DFT results

With r²SCAN, we obtain for cubic Mn<sub>2</sub>Ir<sub>6</sub>B in Fm-3m, No. 225 a mean atomic volume of 14 Å³/atom. Calculations on CsKZnH4 in Cmcm with r²SCAN yield a mean atomic volume of 21 Å³/atom. With r2SCAN+rVV10, we obtain for orthorhombic YInTe<sub>2</sub> in Amm2, No. 38 a mean atomic volume of 29 Å³/atom. Calculations on monoclinic Ca<sub>2</sub>PbHgCl<sub>8</sub> in P2/m, No. 10 with r2SCAN+rVV10 yield a mean atomic volume of 28 Å³/atom. Calculations on orthorhombic C<sub>3</sub>H<sub>2</sub>F<sub>3</sub>N in P2<sub>1</sub>2<sub>1</sub>2<sub>1</sub>, No. 19 with r2SCAN+rVV10 yield a mean atomic volume of 11 Å³/atom. Measurements on C3H2F3N (P212121) find a volume of 12.58 Å³/atom (163 K, diffraction). With r2SCAN+U, we obtain for KBa2UO5 in Immm a mean atomic volume of 20 Å³/atom. Calculations on monoclinic C<sub>6</sub>H<sub>13</sub>O<sub>3</sub>PSe in Cc, No. 9 with r2SCAN+rVV10 yield a mean atomic volume of 10 Å³/atom. Experiment gives it a volume of 10.21 Å³/atom (150 K, diffraction). Calculations on rhombohedral Mg<sub>12</sub>Ga<sub>6</sub>Sn in R-3, No. 148 with r²SCAN yield a mean atomic volume of 20 Å³/atom. With r²SCAN, we obtain for tetragonal LiPt<sub>4</sub>CdP in P4/mmm, No. 123 a mean atomic volume of 15 Å³/atom. With r²SCAN, we obtain for tetragonal WPt<sub>5</sub>Zn<sub>4</sub> in P4/mmm, No. 123 a mean atomic volume of 14 Å³/atom. With r²SCAN, we obtain for monoclinic Ag<sub>3</sub>Pd<sub>3</sub>GaO<sub>8</sub> in C2/m, No. 12 a mean atomic volume of 14 Å³/atom. Calculations on tetragonal Sc<sub>5</sub>Au<sub>4</sub>In in P4/mmm, No. 123 with r²SCAN yield a mean atomic volume of 20 Å³/atom. With r²SCAN, we obtain for rhombohedral Tl<sub>6</sub>CdF<sub>8</sub> in R-3, No. 148 a mean atomic volume of 21 Å³/atom. With r²SCAN, we obtain for monoclinic ZrAgAu<sub>6</sub> in C2/m, No. 12 a mean atomic volume of 18 Å³/atom. With r²SCAN, we obtain for orthorhombic Sc<sub>4</sub>SbSe<sub>2</sub> in Cmcm, No. 63 a mean atomic volume of 22 Å³/atom. Calculations on NpSb in P4/mmm with r2SCAN+rVV10 yield a mean atomic volume of 27 Å³/atom. When NpSb (Fm-3m) is measured, the volume is 30.58 Å³/atom (diffraction). With r²SCAN, we obtain for tetragonal La<sub>2</sub>Ni<sub>3</sub>RhGa<sub>4</sub> in P-4m2, No. 115 a mean atomic volume of 18 Å³/atom. Calculations on hexagonal LaAu<sub>2</sub>Bi in P6<sub>3</sub>/mmc, No. 194 with r2SCAN+rVV10 yield a mean atomic volume of 25 Å³/atom. Calculations on Sc2ZrInO in P4/mmm with r²SCAN yield a mean atomic volume of 18 Å³/atom. With r2SCAN+U, we obtain for triclinic Fe<sub>2</sub>NbV<sub>3</sub>(PO<sub>4</sub>)<sub>6</sub> in P1, No. 1 a mean atomic volume of 12 Å³/atom. Calculations on RbTi2OSe2 in P4/mmm with r²SCAN yield a mean atomic volume of 21 Å³/atom. With r²SCAN, we obtain for La2Y3Ni2 in C2/m a mean atomic volume of 27 Å³/atom. Calculations on Ca2ZnMoO6 in R3 with r²SCAN yield a mean atomic volume of 12 Å³/atom. Calculations on orthorhombic CoNbTe<sub>5</sub> in Cmcm, No. 63 with r2SCAN+rVV10 yield a mean atomic volume of 26 Å³/atom. With r²SCAN, we obtain for VW3B4 in Pmm2 a mean atomic volume of 10 Å³/atom. Calculations on orthorhombic SiSe (silicon monoselenide) in Cmc2<sub>1</sub>, No. 36 with r2SCAN+rVV10 yield a mean atomic volume of 24 Å³/atom. Calculations on monoclinic Ag<sub>5</sub>Mn<sub>2</sub>Cl<sub>12</sub> in C2/m, No. 12 with r2SCAN+U yield a mean atomic volume of 24 Å³/atom. With r2SCAN+rVV10, we obtain for orthorhombic RuI<sub>2</sub>Br in Amm2, No. 38 a mean atomic volume of 31 Å³/atom. With r2SCAN+rVV10, we obtain for rhombohedral CsNaLiP in R3m, No. 160 a mean atomic volume of 30 Å³/atom. With r²SCAN, we obtain for tetragonal FeNiAl<sub>2</sub> in P4/mmm, No. 123 a mean atomic volume of 12 Å³/atom. With r²SCAN, we obtain for orthorhombic NiPd<sub>14</sub>Ag in Amm2, No. 38 a mean atomic volume of 15 Å³/atom. With r2SCAN+U, we obtain for cubic Fr<sub>2</sub>PuBr<sub>6</sub> in Fm-3m, No. 225 a mean atomic volume of 40 Å³/atom.